DFT results

r2SCAN+D3(BJ) run on C5H4N2O3S2 in #2, (001) in-plane biaxial strain of -3.6%, no out-of-plane cell relaxation finished: calculated band gap = 2.22 eV
TASK run on Ag3AuS6 in #1 finished: calculated band gap = 0.00 eV
HSEsol run on As3KMg4 in #166, using the KMg4Sb3 cell parameters finished: calculated band gap = 0.81 eV
rMGGAC run on C34H22S4 in #12 finished: calculated band gap = 1.08 eV
LDA run on LuZrSbO6 in P312 finished: calculated band gap = 2.97 eV
HSE12s run on Ta3Cr3C2N4 in P3m1 finished: calculated band gap = 0.00 eV
HSE06 run on NiTe2 in P63/mmc finished: calculated band gap = 0.00 eV; vs measured: NiTe2 (P-3m1): band gap 0 eV (a metal, no gap)
rev-vdW-DF2 run on S2Se3TeW3 in #8 finished: calculated band gap = 0.72 eV
TPSS run on SeTe7W4 in #8 finished: calculated band gap = 0.81 eV
WC run on HoGa2 in Fd-3m, on the lattice of HoAl2 finished: calculated band gap = 0.00 eV
HSE06 run on Ge7Pb3 in #119 finished: calculated band gap = 0.00 eV
r2SCAN+rVV10 run on InS3Sn in #12, using the InGeS3 cell parameters finished: calculated band gap = 1.18 eV
HSE06 run on BaCa2Zn11 in #71 finished: calculated band gap = 0.00 eV
vdW-DF-C09 run on Co3FeNi4 in #71 finished: calculated band gap = 0.00 eV
HSE03 run on RuCo2NiAl4 in P4/mmm finished: calculated band gap = 0.00 eV
SCAN0 run on BaPtS6Te in #149 finished: calculated band gap = 2.20 eV